compound  symmetry  system  method  remark  result  observed
Cu<sub>5</sub>Sn  R32, #155  -  r²SCAN+SOC  -  formation energy per atom 0.05 eV/atom  -
tetragonal BaMoO<sub>4</sub>  -  -  r²SCAN+SOC  -  calculated band gap E<sub>g</sub> 4.50 eV  optical gap = 4.47 eV (scheelite, powder, ball-milled 30 min at 850 rpm, crystallite size 27 nm, UV-Vis absorption)
ordered ZrS<sub>0.5</sub>Se<sub>1.5</sub>  P-1, #2  -  r²SCAN+rVV10  without LO-TO splitting  maximum zone-center phonon frequency (no LO-TO splitting) 305 cm^-1  -
Lu<sub>2</sub>TaBiO<sub>8</sub>  C2, #5  -  TASK  -  CBM effective mass 1.30 m_e  -
SrZn<sub>2</sub>InSi  I4mm, #107  -  GGA-PBEsol  -  bulk resistivity at room temperature 17.4 μΩ-cm  -
KRbLi<sub>2</sub>ZrTe<sub>4</sub>  P2, #3  -  r²SCAN  -  mean atomic volume 35.8 Å^3/atom  -
zinc-blende BP  F-43m  +1.5% shear strain between [110] and [001]  AM05  -  lowest zone-center optical phonon frequency (negative if imaginary) 822.0 cm^-1  -
Sr<sub>2</sub>Cu<sub>2</sub>ZrSe<sub>5</sub>  C2/m, #12  -  GGA-PBEsol  -  G<sub>Hill</sub> 28.13 GPa; Young's modulus (Voigt–Reuss–Hill average) 71.90 GPa; Hill-averaged Poisson ratio 0.278; speed of sound (longitudinal, polycrystalline) 3.958 km/s; polycrystalline transverse sound velocity 2.195 km/s; elastic-constant Debye temperature T<sub>D</sub> 258.1 K  -
SrSbBiO<sub>6</sub>  P312, #149  -  SevenNet-0 (machine-learned potential)  without LO-TO splitting  maximum zone-center phonon frequency (no LO-TO splitting) 579 cm^-1  -
TaIr  Cmmm  -  r²SCAN  without LO-TO splitting  maximum zone-center phonon frequency (no LO-TO splitting) 185 cm^-1  -
K<sub>2</sub>PoI<sub>6</sub>  I4/m, #87  -  GGA-PBEsol  doubtful  harmonic average of the effective mass of holes over crystal directions 0.671 m_e  -
MgYAu2  Fm-3m  -  GGA-PBEsol  -  bulk modulus B 95 GPa  -
Ag<sub>2</sub>HgSnS<sub>2</sub>Te<sub>2</sub>  Fmm2, #42  -  HISS+SOC  doubtful  harmonic average of the effective mass of holes over crystal directions 0.241 m_e  -
V<sub>2</sub>In  I4/mmm, #139  using the V<sub>2</sub>Al cell parameters  AM05  -  calculated band gap E<sub>g</sub> 0.00 eV  -
Ba<sub>2</sub>IrNiO<sub>6</sub>  Fm-3m, #225  -  GGA-PBEsol  -  single-crystal elastic constant C44 85.85 GPa; maximum local spin moment 1.675 Bohr magnetons; Hill-averaged Poisson ratio 0.296; speed of sound (longitudinal, polycrystalline) 5.457 km/s; polycrystalline transverse sound velocity 2.936 km/s; elastic-constant Debye temperature T<sub>D</sub> 419.3 K  -
GaAl<sub>2</sub>N<sub>3</sub>  P3m1, #156  +2% isotropic strain within the (0001) plane  GGA-PBEsol  -  calculated lowest direct band-gap energy E<sub>dir</sub> 2.761 eV  GaAl2N3 (alloy, P63mc): band gap = 4.87 eV (film, optical transmittance and reflectance)
ZrNbAs2  P-6m2  -  PBEsol+DMFT  -  largest screened d-shell local moment in the paramagnetic phase 0.147 Bohr magnetons; maximum short-time (τ = 0) d-shell moment 1.768 Bohr magnetons; mass enhancement factor 1.091  -
CrO  P4<sub>2</sub>/mmc, #131  -  rev-vdW-DF2  not the ground state  lowest zone-center optical phonon frequency (negative if imaginary) 200.9 cm^-1  -
Ni<sub>5</sub>Ag  P4/mmm, #123  -  r²SCAN  -  net magnetic moment μ 0.59 μB per atom  -
BaCu2P4  Fddd  -  MACE-MPA-0 (machine-learned potential)  without LO-TO splitting  maximum zone-center phonon frequency (no LO-TO splitting) 336 cm^-1  -
ordered MgS<sub>0.8</sub>Se<sub>0.2</sub>  I4/mmm, #139  -  r²SCAN  -  lowest zone-center optical phonon frequency (negative if imaginary) 83.24 cm^-1; orientation-averaged phonon thermal conductivity at 300 K 7.644 W/(m·K); κ<sub>lat</sub> ⊥ c at 300 K 8.775 W/(m·K); orientation-averaged phonon thermal conductivity at 300 K for isotopically pure material 7.827 W/(m·K)  -
Ti<sub>3</sub>Mo<sub>2</sub>Ni  P4/mmm, #123  -  r²SCAN  -  ρ 7.295 g cm⁻³; average distance from each atom to its closest neighbor 2.677 angstrom; lattice parameter a 3.125 angstrom; length of lattice vector c 9.191 angstrom; average of the 14 shortest interatomic distances from the Ni site 2.841 angstrom  -
Y2H2ClI3  P3m1  -  rVV10  -  calculated band gap E<sub>g</sub> 2.94 eV  -
Mn<sub>2</sub>Al<sub>2</sub>Ge  P-3m1, #164  -  r²SCAN  -  mean atomic volume 15.2 Å^3/atom  -
RbCdLaF<sub>6</sub>  P312, #149  -  SevenNet-0 (machine-learned potential)  -  mean atomic volume 22.6 Å^3/atom  -
Cs5F4Cl  C2/m  -  PET-MAD-S 1.6 (machine-learned potential)  without LO-TO splitting  maximum zone-center phonon frequency (no LO-TO splitting) 204 cm^-1  -
Ca<sub>4</sub>Sn<sub>2</sub>Se<sub>7</sub>S  Pm, #6  -  r²SCAN  -  formation energy per atom -1.49 eV/atom  -
RuSF  P3m1, #156  -  r²SCAN+rVV10+SOC  -  net magnetic moment μ 0.28 μB per atom  -
Li2PtSn  F-43m  -  HSE  -  formation energy per atom -0.72 eV/atom  -
K<sub>2</sub>CuCl  Cmcm, #63  -  LDA  -  calculated band gap E<sub>g</sub> 0.00 eV  -
MgAl<sub>2</sub>B<sub>6</sub>  P6/mmm, #191  -  r²SCAN  -  bulk resistivity at room temperature 2.8 μΩ-cm  -
Cd6HfO8  Fm-3m  -  GGA-PBEsol  -  formation energy per atom -1.50 eV/atom  -